Computed values

Formula; Space group; Case; Method; Remark; Result; lab value
rutile GeO2; P42/mnm; -; PBEsol on HSE06 bands + spin-orbit coupling; -; "electron mobility at 300 K (mean over directions) 392.5 cm²/(V s); electron mobility at 300 K (in the basal plane) 344.5 cm²/(V s); electron mobility at 300 K (along c) 488.5 cm²/(V s); electron mobility at 300 K (in the strained plane, on average) 344.5 cm²/(V s); electron mobility at 300 K (normal to the strained plane) 488.5 cm²/(V s)"; -
cubic zinc telluride; -; -1.5% biaxial strain in the (001) plane; PBEsol on HSE06 bands + spin-orbit coupling; -; "electron mobility at 300 K (mean over directions) 1475 cm²/(V s); electron mobility at 300 K (in the strained plane, on average) 1473 cm²/(V s); electron mobility at 300 K (normal to the strained plane) 1478 cm²/(V s); hole mobility at 300 K (mean over directions) 244.5 cm²/(V s); hole mobility at 300 K (in the strained plane, on average) 272.9 cm²/(V s); hole mobility at 300 K (normal to the strained plane) 187.9 cm²/(V s)"; "unstrained ZnTe (F-43m): electron mobility 340 cm²/(V s) (298 K); unstrained ZnTe (zinc blende, F-43m): hole mobility 100 cm²/(V s) (approximate)"
cubic boron nitride (BN); F-43m, No. 216; +1.2% uniaxial strain along [001]; PBEsol on HSE06 bands + spin-orbit coupling; -; "electron mobility at 300 K (mean over directions) 1103 cm²/(V s); electron mobility at 300 K (across the stress, on average) 961.0 cm²/(V s); hole mobility at 300 K (mean over directions) 417.3 cm²/(V s); hole mobility at 300 K (along the stress) 449.9 cm²/(V s); hole mobility at 300 K (across the stress, on average) 401.0 cm²/(V s)"; "BN (cubic, F-43m): hole mobility 500 cm²/(V s) (5e+18 carriers per cm³, Hall mobility, p-type); BN (zincblende, F-43m): electron mobility 200 cm²/(V s) (n-type, highest achieved, donor density 6e16 cm-3)"
zinc-blende ZnS; F-43m, No. 216; +2.4% biaxial strain in the (001) plane; PBEsol on HSE06 bands + spin-orbit coupling; -; "electron mobility at 300 K (mean over directions) 436.7 cm²/(V s); electron mobility at 300 K (in the strained plane, on average) 439.4 cm²/(V s); electron mobility at 300 K (normal to the strained plane) 431.3 cm²/(V s); hole mobility at 300 K (mean over directions) 70.61 cm²/(V s); hole mobility at 300 K (in the strained plane, on average) 59.19 cm²/(V s); hole mobility at 300 K (normal to the strained plane) 93.45 cm²/(V s)"; "unstrained ZnS (cubic, F-43m): hole mobility 0.001 m²/(V s) (298 K); unstrained ZnS (zincblende, F-43m): electron mobility 0.014 m²/(V s) (293 K)"
zinc-blende gallium antimonide; F-43m, No. 216; +1% uniaxial strain along [001]; PBEsol on HSE06 bands + spin-orbit coupling; -; "electron mobility at 300 K (mean over directions) 37690 cm²/(V s); electron mobility at 300 K (along the stress) 36230 cm²/(V s); electron mobility at 300 K (across the stress, on average) 38420 cm²/(V s); hole mobility at 300 K (mean over directions) 1218 cm²/(V s); hole mobility at 300 K (along the stress) 1021 cm²/(V s); hole mobility at 300 K (across the stress, on average) 1317 cm²/(V s)"; "unstrained GaSb (cubic, F-43m): electron mobility 4000 cm²/(V s) (300 K); unstrained GaSb (zincblende, F-43m): hole mobility 1000 cm²/(V s) (300 K)"
tetragonal mercury dihydride (HgH2); P42/mnm, No. 136; -; PBEsol on HSE06 bands + spin-orbit coupling; doubtful; "electron mobility at 300 K (mean over directions) 84.78 cm²/(V s); electron mobility at 300 K (in the basal plane) 53.21 cm²/(V s); electron mobility at 300 K (along c) 147.9 cm²/(V s); hole mobility at 300 K (mean over directions) 13.71 cm²/(V s); hole mobility at 300 K (in the basal plane) 19.57 cm²/(V s); hole mobility at 300 K (along c) 2.006 cm²/(V s)"; -
tetragonal InBN2; P-4m2, No. 115; -1% biaxial strain in the (110) plane; PBEsol on HSE06 bands + spin-orbit coupling; -; "electron mobility at 300 K (mean over directions) 660.2 cm²/(V s); electron mobility at 300 K (in the strained plane, on average) 660.4 cm²/(V s); electron mobility at 300 K (normal to the strained plane) 659.8 cm²/(V s); hole mobility at 300 K (mean over directions) 129.4 cm²/(V s); hole mobility at 300 K (in the strained plane, on average) 149.2 cm²/(V s); hole mobility at 300 K (normal to the strained plane) 89.80 cm²/(V s)"; -
zinc-blende cadmium sulphide; F-43m, No. 216; +1% biaxial strain in the (111) plane; PBEsol on HSE06 bands + spin-orbit coupling; -; "electron mobility at 300 K (mean over directions) 382.1 cm²/(V s); electron mobility at 300 K (in the strained plane, on average) 388.0 cm²/(V s); electron mobility at 300 K (normal to the strained plane) 370.1 cm²/(V s); hole mobility at 300 K (mean over directions) 36.15 cm²/(V s); hole mobility at 300 K (in the strained plane, on average) 21.18 cm²/(V s); hole mobility at 300 K (normal to the strained plane) 66.08 cm²/(V s)"; "unstrained CdS (hexagonal, P63mc): hole mobility 50 cm²/(V s) (300 K, highest reported); unstrained CdS (sphalerite, F-43m): electron mobility 20 cm²/(V s)"
CuAu-ordered Ga0.5Al0.5As; -; -1.2% uniaxial strain along [001]; PBEsol on HSE06 bands + spin-orbit coupling; -; "electron mobility at 300 K (mean over directions) 1216 cm²/(V s); electron mobility at 300 K (along the stress) 1219 cm²/(V s); electron mobility at 300 K (across the stress, on average) 1214 cm²/(V s); hole mobility at 300 K (mean over directions) 249.6 cm²/(V s); hole mobility at 300 K (along the stress) 296.2 cm²/(V s); hole mobility at 300 K (across the stress, on average) 226.3 cm²/(V s)"; -
B1 calcium selenide; -; -1.2% biaxial strain in the (001) plane; PBEsol on HSE06 bands + spin-orbit coupling; -; "electron mobility at 300 K (mean over directions) 82.02 cm²/(V s); electron mobility at 300 K (in the strained plane, on average) 81.03 cm²/(V s); electron mobility at 300 K (normal to the strained plane) 83.98 cm²/(V s); hole mobility at 300 K (mean over directions) 49.37 cm²/(V s); hole mobility at 300 K (in the strained plane, on average) 51.82 cm²/(V s); hole mobility at 300 K (normal to the strained plane) 44.48 cm²/(V s)"; -
zinc-blende beryllium selenide; F-43m, No. 216; at 5 GPa; PBEsol on HSE06 bands + spin-orbit coupling; -; "electron mobility at 300 K (mean over directions) 780.9 cm²/(V s); hole mobility at 300 K (mean over directions) 389.1 cm²/(V s)"; -
wurtzite indium nitride; -; -1.6% biaxial strain in the (0001) plane; PBEsol on HSE06 bands + spin-orbit coupling; -; "electron mobility at 300 K (mean over directions) 4234 cm²/(V s); electron mobility at 300 K (in the strained plane, on average) 3724 cm²/(V s); electron mobility at 300 K (normal to the strained plane) 5252 cm²/(V s); hole mobility at 300 K (mean over directions) 60.37 cm²/(V s); hole mobility at 300 K (in the strained plane, on average) 64.80 cm²/(V s)"; "InN (wurtzite, P63mc): electron mobility 3200 cm²/(V s) (298 K, low doping); unstrained InN (wurtzite, P63mc): hole mobility 30 cm²/(V s) (300 K)"
trigonal YScGaN3; P3m1, No. 156; -1.5% biaxial strain in the (0001) plane; PBEsol on HSE06 bands + spin-orbit coupling; -; "electron mobility at 300 K (mean over directions) 346.3 cm²/(V s); electron mobility at 300 K (in the strained plane, on average) 349.9 cm²/(V s); electron mobility at 300 K (normal to the strained plane) 339.0 cm²/(V s); hole mobility at 300 K (mean over directions) 171.7 cm²/(V s); hole mobility at 300 K (in the strained plane, on average) 81.32 cm²/(V s); hole mobility at 300 K (normal to the strained plane) 352.5 cm²/(V s)"; -
rock-salt BaTe; Fm-3m; -; PBEsol on HSE06 bands + spin-orbit coupling; -; "electron mobility at 300 K (mean over directions) 55.66 cm²/(V s); hole mobility at 300 K (mean over directions) 39.07 cm²/(V s)"; -
tetragonal ordered ZnS0.5Se0.5; P-4m2, No. 115; -; PBEsol on HSE06 bands + spin-orbit coupling; -; "electron mobility at 300 K (mean over directions) 550.3 cm²/(V s); electron mobility at 300 K (in the basal plane) 551.1 cm²/(V s); electron mobility at 300 K (along c) 548.7 cm²/(V s); electron mobility at 300 K (in the strained plane, on average) 551.1 cm²/(V s); electron mobility at 300 K (normal to the strained plane) 548.7 cm²/(V s); hole mobility at 300 K (mean over directions) 71.06 cm²/(V s)"; -
CuAu-ordered Ga0.5Al0.5N; -; -0.5% biaxial strain in the (001) plane; PBEsol on HSE06 bands + spin-orbit coupling; doubtful; "electron mobility at 300 K (mean over directions) 1029 cm²/(V s); electron mobility at 300 K (in the strained plane, on average) 1090 cm²/(V s)"; Ga0.5Al0.5N (alloy, P63mc): electron mobility 74 cm²/(V s) (film, 4.4e+18 carriers per cm³, n-type, Si-In co-doped)
GaAl2N3; I4/mmm; -1.5% biaxial strain in the (100) plane; PBEsol on HSE06 bands + spin-orbit coupling; -; "electron mobility at 300 K (mean over directions) 334.4 cm²/(V s); electron mobility at 300 K (in the strained plane, on average) 320.5 cm²/(V s); electron mobility at 300 K (normal to the strained plane) 362.2 cm²/(V s); hole mobility at 300 K (mean over directions) 128.0 cm²/(V s); hole mobility at 300 K (in the strained plane, on average) 136.4 cm²/(V s); hole mobility at 300 K (normal to the strained plane) 111.0 cm²/(V s)"; -
tetragonal ordered Sc0.5Al0.5N; P-4m2, No. 115; -; PBEsol on HSE06 bands + spin-orbit coupling; doubtful; "electron mobility at 300 K (mean over directions) 278.1 cm²/(V s); electron mobility at 300 K (in the basal plane) 297.4 cm²/(V s); electron mobility at 300 K (along c) 239.5 cm²/(V s); electron mobility at 300 K (in the strained plane, on average) 297.4 cm²/(V s); electron mobility at 300 K (normal to the strained plane) 239.5 cm²/(V s); hole mobility at 300 K (along c) 94.00 cm²/(V s)"; -
zinc-blende BP; F-43m; +1.12% shear strain between [110] and [001]; PBEsol on HSE06 bands + spin-orbit coupling; -; "electron mobility at 300 K (mean over directions) 1270 cm²/(V s); hole mobility at 300 K (mean over directions) 1820 cm²/(V s)"; "unstrained BP (F-43m): electron mobility 120 cm²/(V s) (300 K, drift mobility, purest material); unstrained BP (adamantine, F-43m): hole mobility 500 cm²/(V s) (300 K, Hall mobility)"
zinc-blende boron arsenide; -; +4.5% uniaxial strain along [111]; PBEsol on HSE06 bands + spin-orbit coupling; -; "electron mobility at 300 K (mean over directions) 420.3 cm²/(V s); electron mobility at 300 K (along the stress) 593.8 cm²/(V s); electron mobility at 300 K (across the stress, on average) 333.5 cm²/(V s); hole mobility at 300 K (mean over directions) 4073 cm²/(V s); hole mobility at 300 K (along the stress) 1476 cm²/(V s); hole mobility at 300 K (across the stress, on average) 5372 cm²/(V s)"; -
tetragonal Ga2InN3; I-4m2, No. 119; -; PBEsol on HSE06 bands + spin-orbit coupling; -; "electron mobility at 300 K (mean over directions) 1988 cm²/(V s); electron mobility at 300 K (in the basal plane) 1942 cm²/(V s); electron mobility at 300 K (along c) 2080 cm²/(V s); hole mobility at 300 K (mean over directions) 99.69 cm²/(V s); hole mobility at 300 K (in the basal plane) 104.2 cm²/(V s); hole mobility at 300 K (along c) 90.62 cm²/(V s)"; Ga2InN3 (alloy, P63mc): electron mobility 30 cm²/(V s) (film, doped, 300 nm, 1.7e+19 carriers per cm³, in the basal plane, 295 K, Hall mobility, mid-infrared optical Hall effect), electron mobility 65 cm²/(V s) (film, doped, 300 nm, 1.7e+19 carriers per cm³, along c, 295 K, Hall mobility, mid-infrared optical Hall effect)
trigonal ordered In0.5Al0.5P; P3m1, No. 156; -3% biaxial strain in the (0001) plane; PBEsol on HSE06 bands + spin-orbit coupling; -; "electron mobility at 300 K (mean over directions) 187.5 cm²/(V s); electron mobility at 300 K (in the strained plane, on average) 170.2 cm²/(V s); electron mobility at 300 K (normal to the strained plane) 222.2 cm²/(V s); hole mobility at 300 K (mean over directions) 172.2 cm²/(V s); hole mobility at 300 K (in the strained plane, on average) 220.2 cm²/(V s); hole mobility at 300 K (normal to the strained plane) 76.00 cm²/(V s)"; In0.5Al0.5P (alloy, F-43m): electron mobility 400 cm²/(V s) (1e+17 carriers per cm³, 300 K, n-type, Se-doped)
zinc-blende beryllium telluride; -; +1% uniaxial strain along [111]; PBEsol on HSE06 bands + spin-orbit coupling; -; "electron mobility at 300 K (mean over directions) 427.6 cm²/(V s); electron mobility at 300 K (along the stress) 460.2 cm²/(V s); electron mobility at 300 K (across the stress, on average) 411.3 cm²/(V s); hole mobility at 300 K (mean over directions) 764.9 cm²/(V s); hole mobility at 300 K (along the stress) 388.8 cm²/(V s); hole mobility at 300 K (across the stress, on average) 952.9 cm²/(V s)"; unstrained BeTe (zincblende, F-43m): hole mobility 20 cm²/(V s) (298 K)
zinc-blende aluminum antimonide; -; +1.8% shear strain between [001] and [110]; PBEsol on HSE06 bands + spin-orbit coupling; -; "electron mobility at 300 K (mean over directions) 272.3 cm²/(V s); hole mobility at 300 K (mean over directions) 795.1 cm²/(V s)"; "unstrained AlSb (ZnS type, F-43m): hole mobility 420 cm²/(V s); unstrained AlSb (cubic, F-43m): electron mobility 200 cm²/(V s) (300 K)"
tetragonal YGaN2; P-4m2, No. 115; -2% biaxial strain in the (001) plane; PBEsol on HSE06 bands + spin-orbit coupling; doubtful; "electron mobility at 300 K (mean over directions) 383.5 cm²/(V s); electron mobility at 300 K (in the strained plane, on average) 361.4 cm²/(V s); electron mobility at 300 K (normal to the strained plane) 427.5 cm²/(V s); hole mobility at 300 K (mean over directions) 37.88 cm²/(V s); hole mobility at 300 K (in the strained plane, on average) 25.67 cm²/(V s); hole mobility at 300 K (normal to the strained plane) 62.31 cm²/(V s)"; -
rhombohedral ordered In0.5Ga0.5N; R3m, No. 160; -0.5% uniaxial strain along [0001]; PBEsol on HSE06 bands + spin-orbit coupling; -; "electron mobility at 300 K (mean over directions) 2541 cm²/(V s); electron mobility at 300 K (along the stress) 2719 cm²/(V s); electron mobility at 300 K (across the stress, on average) 2452 cm²/(V s); hole mobility at 300 K (mean over directions) 84.67 cm²/(V s); hole mobility at 300 K (along the stress) 34.22 cm²/(V s); hole mobility at 300 K (across the stress, on average) 109.9 cm²/(V s)"; -
zinc-blende gallium arsenide; -; -3% biaxial strain in the (111) plane; PBEsol on HSE06 bands + spin-orbit coupling; -; "electron mobility at 300 K (mean over directions) 2438 cm²/(V s); electron mobility at 300 K (in the strained plane, on average) 2216 cm²/(V s); electron mobility at 300 K (normal to the strained plane) 2884 cm²/(V s); hole mobility at 300 K (mean over directions) 975.0 cm²/(V s); hole mobility at 300 K (in the strained plane, on average) 1315 cm²/(V s); hole mobility at 300 K (normal to the strained plane) 295.6 cm²/(V s)"; "unstrained GaAs (F-43m): electron mobility 8500 cm²/(V s) (300 K, handbook's upper value for pure samples); unstrained GaAs (zincblende, F-43m): hole mobility 400 cm²/(V s) (300 K, pure)"
hexagonal ordered Ge0.5Si0.5C; P-6m2, No. 187; -1% uniaxial strain along [1-100]; PBEsol on HSE06 bands + spin-orbit coupling; -; "electron mobility at 300 K (mean over directions) 148.7 cm²/(V s); electron mobility at 300 K (along the stress) 203.0 cm²/(V s); electron mobility at 300 K (across the stress, on average) 121.5 cm²/(V s); hole mobility at 300 K (mean over directions) 45.68 cm²/(V s); hole mobility at 300 K (along the stress) 60.57 cm²/(V s); hole mobility at 300 K (across the stress, on average) 38.24 cm²/(V s)"; -
trigonal ScGaAlN3; P3m1, No. 156; -; PBEsol on HSE06 bands + spin-orbit coupling; -; "electron mobility at 300 K (mean over directions) 222.1 cm²/(V s); electron mobility at 300 K (in the basal plane) 225.3 cm²/(V s); electron mobility at 300 K (along c) 215.8 cm²/(V s); hole mobility at 300 K (mean over directions) 100.2 cm²/(V s); hole mobility at 300 K (in the basal plane) 34.86 cm²/(V s); hole mobility at 300 K (along c) 230.8 cm²/(V s)"; -
trigonal ordered Sc0.5Ga0.5N; P3m1, No. 156; -; PBEsol on HSE06 bands + spin-orbit coupling; -; "electron mobility at 300 K (mean over directions) 684.9 cm²/(V s); electron mobility at 300 K (in the basal plane) 848.2 cm²/(V s); electron mobility at 300 K (along c) 358.2 cm²/(V s); electron mobility at 300 K (in the strained plane, on average) 848.2 cm²/(V s); electron mobility at 300 K (normal to the strained plane) 358.2 cm²/(V s)"; -
delafossite AgInO2; R-3m; +1% biaxial strain in the (0001) plane; PBEsol on HSE06 bands + spin-orbit coupling; -; "electron mobility at 300 K (mean over directions) 329.7 cm²/(V s); electron mobility at 300 K (in the strained plane, on average) 298.4 cm²/(V s); electron mobility at 300 K (normal to the strained plane) 392.2 cm²/(V s); hole mobility at 300 K (mean over directions) 14.56 cm²/(V s); hole mobility at 300 K (in the strained plane, on average) 16.05 cm²/(V s); hole mobility at 300 K (normal to the strained plane) 11.57 cm²/(V s)"; AgInO2 (delafossite, R-3m): electron mobility 1.4 cm²/(V s) (film, 3.3e+20 carriers per cm³, 298 K, Hall mobility, n-type, Sn doped)
trigonal SrGaSiH; P3m1, No. 156; +2.4% biaxial strain in the (0001) plane; PBEsol on HSE06 bands + spin-orbit coupling; -; "electron mobility at 300 K (mean over directions) 224.7 cm²/(V s); electron mobility at 300 K (in the strained plane, on average) 301.0 cm²/(V s); electron mobility at 300 K (normal to the strained plane) 72.01 cm²/(V s); hole mobility at 300 K (mean over directions) 283.8 cm²/(V s); hole mobility at 300 K (in the strained plane, on average) 310.3 cm²/(V s); hole mobility at 300 K (normal to the strained plane) 230.7 cm²/(V s)"; -